Q: What does AM05 give for Ti2HfCN2 (space group Imm2)?
A: The calculated band gap is 0.00 eV.

Q: What does SCAN give for RaSrSeTe (space group R3m)?
A: The calculated band gap is 2.18 eV.

In experiments on unstrained Sr2CuInO3S (P4/nmm), the band gap is 2.29 eV (powder, diffuse reflectance).
Task: estimate the DSH result for Sr2CuInO3S (space group P4/nmm) (+0.8% (001) biaxial strain).
Answer: calculated band gap 2.98 eV

Task: estimate the HSEsol+SOC result for TaIrCu (space group Cmcm).
Answer: calculated band gap 0.00 eV

Q: What does MVS give for BaSr2CaO4 (space group Cmmm)?
A: The calculated band gap is 3.28 eV.

Task: estimate the WC result for BaCu2Si2N (space group I4/mmm).
Answer: calculated band gap 0.00 eV

When unstrained YGe (Cmcm) is measured, the band gap is 0 eV (metallic, no gap).
Q: What does HSE give for CrB-type YGe (space group Cmcm) (-0.8% biaxial strain in the (001) plane)?
A: The calculated band gap is 0.00 eV.

Task: estimate the HSE result for Ta2V2CN3 (space group P3m1).
Answer: calculated band gap 0.00 eV

Q: What does HSE give for Li2ZnAsS4 (space group I-42m)?
A: The calculated band gap is 0.00 eV.

Task: estimate the HSEsol result for SrCaCdGa (space group F-43m).
Answer: calculated band gap 0.00 eV

Q: What does r²SCAN give for BaAu2In (space group R-3m)?
A: The calculated band gap is 0.00 eV.

Task: estimate the revTPSS result for Ti2GeO6 (space group P-31m).
Answer: calculated band gap 1.37 eV